Hf2Ti2BiSb in I4mm / r²SCAN / lattice constant a: 4.014 Å / lattice constant c: 15.46 Å / calculated density: 10.45 g/cm³ / average nearest-neighbor distance ⟨d$_{NN}$⟩: 2.867 Å / average distance between Bi and its 9 nearest neighbours: 2.926 Å
Ba2HfZrO6 in P4/mmm, -0.8% biaxial strain in the (001) plane / r²SCAN / lattice constant a: 5.871 Å / lattice constant c: 4.202 Å / calculated density: 7.341 g/cm³ / average nearest-neighbor distance ⟨d$_{NN}$⟩: 2.248 Å / shortest Zr nearest-neighbour distance: 2.089 Å / longest Zr bond length in the first coordination shell: 2.101 Å
orthorhombic MoYN$_3$ in Ama2, -0.75% biaxial strain in the (010) plane / r²SCAN / lattice constant a: 3.713 Å / length of lattice vector b: 14.56 Å / lattice constant c: 5.365 Å / calculated density: 5.196 g/cm³ / average nearest-neighbor distance ⟨d$_{NN}$⟩: 1.940 Å / shortest N nearest-neighbour distance: 1.774 Å
cubic IrPbNaH$_6$ in F$\bar{4}$3m / HSE06 / lattice constant a: 7.437 Å / calculated density: 6.919 g/cm³ / average nearest-neighbor distance ⟨d$_{NN}$⟩: 1.886 Å
MgCoGe in P4/nmm, -0.75% biaxial strain in the (001) plane / r²SCAN / lattice constant a: 3.827 Å / lattice constant c: 6.149 Å / calculated density: 5.747 g/cm³ / average nearest-neighbor distance ⟨d$_{NN}$⟩: 2.489 Å / shortest Co nearest-neighbour distance: 2.360 Å / longest Co bond length in the first coordination shell: 2.360 Å; vs expt.: unstrained MgCoGe (P4/nmm): a = 3.896, c = 6.193 Å (X-ray diffraction)
monoclinic PbZr$_2$GeS$_6$Se$_2$ in Cm, at 3 GPa / r²SCAN+D3(BJ) / lattice constant a: 13.38 Å / length of lattice vector b: 3.651 Å / lattice constant c: 10.63 Å / calculated density: 5.197 g/cm³ / average nearest-neighbor distance ⟨d$_{NN}$⟩: 2.374 Å / shortest Ge nearest-neighbour distance: 2.352 Å
monoclinic Ta$_6$O in C2/m, -1.2% biaxial strain in the (001) plane / r²SCAN / lattice constant a: 4.819 Å / length of lattice vector b: 9.527 Å / lattice constant c: 4.929 Å / calculated density: 16.25 g/cm³ / average nearest-neighbor distance ⟨d$_{NN}$⟩: 2.165 Å / shortest Ta nearest-neighbour distance: 2.055 Å
hexagonal SnZr$_4$C$_2$As in P$\bar{6}$m2 / r²SCAN / lattice constant a: 3.431 Å / lattice constant c: 13.59 Å / calculated density: 6.984 g/cm³ / average nearest-neighbor distance ⟨d$_{NN}$⟩: 2.485 Å
tetragonal W$_4$La$_2$SiGe$_3$C$_2$ in I4mm / r²SCAN / lattice constant a: 6.001 Å / lattice constant c: 11.22 Å / calculated density: 10.55 g/cm³ / average nearest-neighbor distance ⟨d$_{NN}$⟩: 2.354 Å / average distance between Ge and its 5 nearest neighbours: 2.619 Å
TaNb5As2P4 in Imm2, -1% biaxial strain in the (001) plane / r²SCAN / lattice constant a: 3.339 Å / length of lattice vector b: 3.342 Å / lattice constant c: 35.03 Å / calculated density: 7.811 g/cm³ / average nearest-neighbor distance ⟨d$_{NN}$⟩: 2.543 Å / shortest Nb nearest-neighbour distance: 2.527 Å
cubic AlLa$_3$O in Pm$\bar{3}$m / r²SCAN / lattice constant a: 5.039 Å / calculated density: 5.968 g/cm³ / average nearest-neighbor distance ⟨d$_{NN}$⟩: 2.728 Å / shortest Al nearest-neighbour distance: 3.563 Å / longest Al bond length in the first coordination shell: 3.563 Å; vs expt.: a = 5.032 Å (X-ray powder diffraction)
monoclinic AuAg$_2$Na$_3$F$_6$ in C2/m / r²SCAN / lattice constant a: 5.616 Å / length of lattice vector b: 9.709 Å / lattice constant c: 6.821 Å / calculated density: 5.525 g/cm³ / average nearest-neighbor distance ⟨d$_{NN}$⟩: 2.090 Å / β angle of the conventional unit cell: 105.7 degrees
triclinic WNiO$_4$ in P$\bar{1}$ / r²SCAN (remark: not the ground state; doubtful: two programs disagree under PBEsol) / lattice constant a: 4.583 Å
cubic Zr$_3$Si in Pm$\bar{3}$n / r²SCAN / lattice constant a: 5.436 Å / calculated density: 6.239 g/cm³ / average nearest-neighbor distance ⟨d$_{NN}$⟩: 2.798 Å / average distance between Si and its 12 nearest neighbours: 3.039 Å
L12 FeNi$_3$ / r²SCAN / lattice constant a: 3.514 Å / calculated density: 8.876 g/cm³ / average nearest-neighbor distance ⟨d$_{NN}$⟩: 2.485 Å / average distance between Ni and its 12 nearest neighbours: 2.485 Å; vs expt.: a = 3.54 Å (L1_2)
tetragonal ZnRhHf$_4$ in P4/mmm, +1% biaxial strain in the (001) plane / r²SCAN / lattice constant a: 3.283 Å / lattice constant c: 10.69 Å / calculated density: 12.71 g/cm³ / average nearest-neighbor distance ⟨d$_{NN}$⟩: 2.863 Å / shortest Hf nearest-neighbour distance: 2.832 Å / longest Hf bond length in the first coordination shell: 3.619 Å
cubic SiH$_4$ in I$\bar{4}$3m / HSE06+D3 (remark: doubtful: two programs disagree under rev-vdW-DF2) / lattice constant a: 5.202 Å
antiperovskite Ca$_3$NSb, at 1.5 GPa / PBEsol / lattice constant a: 4.765 Å / calculated density: 3.930 g/cm³ / average nearest-neighbor distance ⟨d$_{NN}$⟩: 2.580 Å / shortest Ca nearest-neighbour distance: 2.382 Å / longest Ca bond length in the first coordination shell: 2.382 Å / volume change: -2.270 %; vs expt.: Ca3NSb (cubic antiperovskite, Pm-3m) at ambient pressure: a = 4.854 Å
monoclinic Al$_5$Ni$_2$Ru$_3$ in P2/m / r²SCAN / lattice constant a: 6.474 Å / length of lattice vector b: 3.022 Å / lattice constant c: 6.494 Å / calculated density: 7.261 g/cm³ / average nearest-neighbor distance ⟨d$_{NN}$⟩: 2.508 Å / β angle of the conventional unit cell: 90.44 degrees
monoclinic Pb$_2$SrCs$_2$Se$_4$ in C2/m, -1% biaxial strain in the (001) plane / r²SCAN / lattice constant a: 18.90 Å / length of lattice vector b: 4.314 Å / lattice constant c: 9.126 Å / calculated density: 5.456 g/cm³ / average nearest-neighbor distance ⟨d$_{NN}$⟩: 2.989 Å / shortest Cs nearest-neighbour distance: 3.589 Å
trigonal Al$_3$NPAs in P3m1, at 16 GPa / r²SCAN / lattice constant a: 3.490 Å / lattice constant c: 8.809 Å / calculated density: 3.589 g/cm³ / average nearest-neighbor distance ⟨d$_{NN}$⟩: 2.073 Å / shortest P nearest-neighbour distance: 2.210 Å / longest P bond length in the first coordination shell: 2.256 Å
BeGaAlTe4 in I-4 / HSE06 / lattice constant a: 5.853 Å / lattice constant c: 11.78 Å / calculated density: 5.070 g/cm³ / average nearest-neighbor distance ⟨d$_{NN}$⟩: 2.516 Å / shortest Te nearest-neighbour distance: 2.468 Å / longest Te bond length in the first coordination shell: 2.637 Å
rhombohedral Al$_4$InSbAs$_4$ in R3m, +0.5% biaxial strain in the (11-20) plane / HSE06 / lattice constant a: 4.157 Å / lattice constant c: 51.13 Å / calculated density: 4.210 g/cm³ / average nearest-neighbor distance ⟨d$_{NN}$⟩: 2.502 Å / shortest Sb nearest-neighbour distance: 2.601 Å / longest Sb bond length in the first coordination shell: 2.670 Å
trigonal Ga$_5$In$_3$Se$_5$S$_3$ in P3m1, at 4 GPa / r²SCAN+D3(BJ) / lattice constant a: 3.714 Å / lattice constant c: 30.62 Å / calculated density: 5.376 g/cm³ / average nearest-neighbor distance ⟨d$_{NN}$⟩: 2.442 Å / shortest Ga nearest-neighbour distance: 2.353 Å / longest Ga bond length in the first coordination shell: 2.562 Å
β-tin Ge / PBEsol (remark: doubtful: the k-mesh, or the interpolation on it, may be too coarse) / lattice constant a: 5.086 Å / lattice constant c: 2.845 Å
rutile GeO2 in P42/mnm, -0.8% uniaxial strain along [001] / r²SCAN / lattice constant a: 4.426 Å / lattice constant c: 2.855 Å / calculated density: 6.213 g/cm³ / average nearest-neighbor distance ⟨d$_{NN}$⟩: 1.875 Å / shortest Ge nearest-neighbour distance: 1.875 Å / longest Ge bond length in the first coordination shell: 1.915 Å; vs expt.: unstrained GeO2 (argutite (tetragonal), P42/mnm): a = 4.395, c = 2.852 Å; unstrained GeO2 (rutile structure, P42/mnm): density 6.279 g/cm³ (298 K)
AsSeBr in P21/m / HSE06+D3 / lattice constant a: 6.474 Å / length of lattice vector b: 3.780 Å / lattice constant c: 6.669 Å / calculated density: 4.759 g/cm³ / average nearest-neighbor distance ⟨d$_{NN}$⟩: 2.568 Å / average distance between Se and its 3 nearest neighbours: 2.552 Å
monoclinic RhBiBr$_6$ in C2 / r²SCAN+D3(BJ) / lattice constant a: 6.813 Å / length of lattice vector b: 11.82 Å / lattice constant c: 6.576 Å / calculated density: 5.278 g/cm³ / average nearest-neighbor distance ⟨d$_{NN}$⟩: 2.548 Å / β angle of the conventional unit cell: 109.9 degrees
CdHg4Zn3Te8 in R3m / r²SCAN / lattice constant a: 4.519 Å / lattice constant c: 89.04 Å / calculated density: 6.744 g/cm³ / average nearest-neighbor distance ⟨d$_{NN}$⟩: 2.741 Å
tetragonal MnInCu$_2$Se$_4$ in I$\bar{4}$2m / r²SCAN / lattice constant a: 5.731 Å / lattice constant c: 11.39 Å / calculated density: 5.438 g/cm³ / average nearest-neighbor distance ⟨d$_{NN}$⟩: 2.444 Å
rhombohedral Ga$_4$HgSb$_4$Te in R3m / r²SCAN / lattice constant a: 4.377 Å / lattice constant c: 54.29 Å / calculated density: 6.052 g/cm³ / average nearest-neighbor distance ⟨d$_{NN}$⟩: 2.664 Å
hexagonal SnGaZr$_4$N$_2$ in P$\bar{6}$m2 / r²SCAN / lattice constant a: 3.281 Å / lattice constant c: 14.31 Å / calculated density: 7.233 g/cm³ / average nearest-neighbor distance ⟨d$_{NN}$⟩: 2.453 Å